Simulation summary

According to r2SCAN meta-GGA, LiPaNi4 [F-43m, cubic] has a PDOS(EF) of protactinium 6d orbitals per eV per atom of Pa of 0.20, a PDOS(EF) of protactinium 5f orbitals per eV per atom of Pa of 0.18 and a PDOS(EF) of nickel 3d orbitals per eV per atom of Ni of 0.25. At the HSE06 hybrid DFT level, RbNaMg2P2 [P4mm, tetragonal] shows a theoretical smallest direct gap of 2.01 eV and a theoretical Eg (with SOC) of 1.94 eV. At the r2SCAN meta-GGA level, Ti6ZnAl5 [Cmmm, orthorhombic] shows an avg. Bader vol. (Ti) of 12.8 Å3, an avg. Bader vol. (Zn) of 19.8 Å3 and an avg. Bader vol. (Al) of 19.1 Å3. According to r2SCAN meta-GGA, Ba5B4TeO14 [P4/mnc, tetragonal] has an elastic stiffness constant C11 of 106 GPa, an elastic stiffness constant C12 of 57.8 GPa, an elastic stiffness constant C13 of 53.6 GPa, an elastic stiffness constant C33 of 157 GPa, an elastic stiffness constant C44 of 30.5 GPa and an elastic stiffness constant C66 of 45.4 GPa. According to r2SCAN meta-GGA, B19 TiAu [Pmma, orthorhombic] has a largest sphere-integrated spin magnetisation of 0.97 μB. Measurements on it find an ordered moment of 0.15 μB (orthorhombic Pmma, for Ti, neutron diffraction). According to r2SCAN meta-GGA, Rh2SnSi [Pmmn, orthorhombic] has a volume-normalized absorption cross section of a small nanosphere in water (400–700 nm) of 16 μm²/μm³ and a volume-normalized absorption cross section of a small nanosphere in water (700–1350 nm) of 6.1 μm²/μm³. At the r2SCAN meta-GGA level, uranium oxysulfide (UOS) [P2_13, cubic] shows a magnitude of the spin contribution to the uranium magnetic moment in the presence of SOC of 1.53 μB and a net spin magnetisation including spin-orbit coupling of 1.89 μB per formula unit. According to r2SCAN meta-GGA, Sr5Ga2 [Ibam, orthorhombic] has an avg. Bader vol. (Sr) of 26.4 Å3 and an avg. Bader vol. (Ga) of 64.0 Å3. At the r2SCAN meta-GGA level, RaGd2Si3O10 [P2_1/m, monoclinic] shows a magnetic moment of 0.0 μB/atom. According to r2SCAN meta-GGA, SrIrGe [P63/mmc] has a spectral reflectance R(λ) at 450 nm of 53 %, a spectral reflectance R(λ) at 550 nm of 54 %, a spectral reflectance R(λ) at 633 nm of 51 % and a spectral reflectance R(λ) at 650 nm of 50 %. At the r2SCAN meta-GGA level, Rb3KZn2F9 [P-3m1] shows a magnetic moment of 0.1 μB/atom. According to r2SCAN meta-GGA, Ni21Zn2B20 [I4/mmm, tetragonal] has a ρλ along the worst axis of 34.7 ×10⁻¹⁶ Ω m².